Cu2ZnGeTe2Se2 (C2) by r2SCAN+rVV10 → B0 64 GPa
ZrIrCu (Imma) by r²SCAN → B0 204 GPa
LiTa2N3 (P63/mcm) by r²SCAN → B0 258 GPa
Sr2Pt7Ga12 (P-6) by r²SCAN → B0 117 GPa
Li2MnI6 (R-3) by r2SCAN+rVV10 → B0 16 GPa
Ag16Ta15TcO48 (P1) by r²SCAN → B0 185 GPa
Mn2O3 (manganese(III) oxide) (Pbca) by r2SCAN+U → B0 175 GPa [measured: Mn2O3 (Ia-3): bulk modulus 169.1 GPa (powder, synchrotron X-ray diffraction in a diamond anvil cell)]
Ba3In2Sn2 (Immm) by r²SCAN → B0 32 GPa
Ca2Pt3Ga (R-3m) by r²SCAN → B0 127 GPa
HfZr2O (Pnna) by r²SCAN → B0 146 GPa
Ti63Fe (Fmm2) by PBEsol → B0 118 GPa
GaMoO3 (C2/c) by r2SCAN+U → B0 151 GPa